At the r2SCAN+rVV10 level, KGe3AsS5 [P1] shows a volume of 24 Å^3/atom.
According to r2SCAN+rVV10, AuLuSe2 [Pnma, No. 62] has a volume of 25 Å^3/atom.
According to r2SCAN+rVV10, cotunnite-type SnCl2 has a volume of 26 Å^3/atom. In experiments on it, the volume is 26.49 Å³/atom (diffraction).
At the r²SCAN level, WFeN2 [P63/mmc, No. 194] shows a volume of 10 Å^3/atom.